DFT results

monoclinic Hf2ZrTiO8 (Pm) was studied in DFT-HSE06, where its computed largest gap near E_F equals 4.529 eV and its computed E_LUMO − E_HOMO equals 4.529 eV.

Cd substituting for Al (Cd_Al) (site 1 of 4) in monoclinic Al7PAs6 (Cm) (1 out of 14) was studied in DFT-PBE, where its computed largest gap near E_F equals 1.384 eV and its computed E_LUMO − E_HOMO equals 0.000 eV.

Neutral S on the W site (S_W) in a sheet of tungsten(IV) sulfide (36-atom supercell) was studied in DFT-PBE, where its computed largest gap near E_F equals 0.600 eV and its computed E_LUMO − E_HOMO equals 0.478 eV.

Within DFT-HSE06, a neutral vacancy on the Se sublattice (V_Se) (next to 3 Mo) in hexagonal ordered W0.5Mo0.5Se2 (P-6m2) (24-atom supercell) is found to have a computed largest gap near E_F of 0.637 eV and a computed E_LUMO − E_HOMO of 0.637 eV. In experiments on W0.5Mo0.5Se2 (monolayer, P63/mmc), the optical gap is 1.57 eV (monolayer, 300 K, photoluminescence).

Within DFT-PBEsol, a neutral vacancy on the O sublattice (V_O) (site 4 of 8) in orthorhombic HfGeSi2O8 (Pmm2) (24-atom supercell) is found to have a computed largest gap near E_F of 2.070 eV and a computed E_LUMO − E_HOMO of 2.070 eV.

monoclinic ScGaAl2N4 (Cm) was studied in DFT-PBEsol, where its computed largest gap near E_F equals 3.009 eV and its computed E_LUMO − E_HOMO equals 3.009 eV.

rutile-type manganous fluoride was studied in PBE+U, where its computed largest gap near E_F equals 3.573 eV and its computed E_LUMO − E_HOMO equals 3.573 eV. When it is measured, the band gap is 9.0 eV (rutile).

Within PBE0, trigonal HfSnS4 (P-3m1) is found to have a computed largest gap near E_F of 2.429 eV and a computed E_LUMO − E_HOMO of 2.429 eV.

Within revPBE, a neutral Mo interstitial (Mo_i) in trigonal WMoSSe3 (P3m1) (24-atom supercell) is found to have a computed largest gap near E_F of 0.253 eV and a computed E_LUMO − E_HOMO of 0.000 eV.

A neutral vacancy on the Cl sublattice (V_Cl) (site 1 of 3) in monoclinic Na6Cl5Br (C2/m) (36-atom supercell) was studied in DFT-HSE06, where its computed largest gap near E_F equals 4.090 eV, its computed E_LUMO − E_HOMO equals 0.833 eV, its net spin magnetisation per cell equals 1 μB and its max. atomic spin moment m_s equals 0.019 μB.

Within PBE0, Zn4SSeTe2 (P3m1) is found to have a computed largest gap near E_F of 2.018 eV and a computed E_LUMO − E_HOMO of 2.018 eV.

rock-salt aluminium nitride was studied in DFT-PBE, where its computed largest gap near E_F equals 4.615 eV and its computed E_LUMO − E_HOMO equals 4.615 eV. As measured, AlN (wurtzite, P63mc) has a band gap of 6.2 eV (298 K).

Within SCAN, Ga substituting for Zn (site 2 of 3) in Mg2Zn3O5 (Cm) (1 in 9) is found to have a computed largest gap near E_F of 1.854 eV and a computed E_LUMO − E_HOMO of 0.000 eV. When Zn0.6Mg0.4O (alloy, wurtzite, P63mc) is measured, the optical gap is 4.35 eV (film, 298 K, approximate, excitonic absorption edge, barrier layers, optical transmittance).

Within DFT-r2SCAN, neutral Zn on the Li site (Zn_Li) in tetragonal Li2ZnOSe (P4/mmm) (40-atom supercell) is found to have a computed largest gap near E_F of 0.886 eV and a computed E_LUMO − E_HOMO of 0.000 eV.

The neutral H interstitial (H_i) in rhombohedral gallium monophosphide (R-3m) (28-atom supercell) was studied in r²SCAN+D3(BJ), where its computed largest gap near E_F equals 1.156 eV and its computed E_LUMO − E_HOMO equals 0.000 eV. Experimentally, undoped GaP (phase not stated) has a band gap of 2.26 eV (near room temperature).

Sn substituting for Al (Sn_Al) (site 2 of 3) in rhombohedral ordered Ga0.5Al1.5O3 (R3) (doped with 8.33% tin) was studied in PBE+D3(BJ), where its computed largest gap near E_F equals 3.093 eV and its computed E_LUMO − E_HOMO equals 0.000 eV. As measured, Ga0.5Al1.5O3 (alloy, R-3c) has a band gap of 7.88 eV (film, XPS energy-loss onset).